1. gallium(III) phosphate (No. 20): GLLB-SC calculated bandgap 8.05 eV [measured: GaPO4 (P3121): band gap 7.1 eV]
2. CsGaSe2 (No. 15), at 1.5 GPa: DFT (PBEsol) calculated bandgap 2.38 eV
3. Mo2InC (P-6m2): mBEEF calculated bandgap 0.00 eV
4. ZrRuRhGa (No. 216), +3.38% shear strain between [110] and [001]: HSEsol calculated bandgap 0.00 eV
5. Mg2Zn2S3Te (No. 156), at 6 GPa: hybrid DFT (HSE06) calculated bandgap 1.18 eV
6. VSe2 (P63/mmc), on the lattice of VS2: r2SCAN-L calculated bandgap 0.00 eV
7. NbNi2Mg (No. 123), on the lattice of NbNi2In: DFT (PBEsol) calculated bandgap 0.00 eV
8. Hf2Si3Ge5 (R3m): SCAN+rVV10 calculated bandgap 0.37 eV
9. SrCaHf2O6 (Imm2): DFT (r2SCAN) calculated bandgap 4.70 eV
10. indium(II) selenide (No. 140): M05-2X (remark: doubtful) calculated bandgap 2.72 eV [measured: InSe (phase not stated): band gap 1.2 eV]
11. 3R-moly disulfide (No. 160): hybrid DFT (HSE06) calculated bandgap 1.47 eV
12. ilmenite-type magnesium metagermanate, -3% uniaxial strain along [0001], other dimensions held: WC calculated bandgap 3.58 eV [measured: unstrained MgGeO3 (Pbca): optical gap 5.68 eV (polycrystal, 295 K, diffuse reflectance)]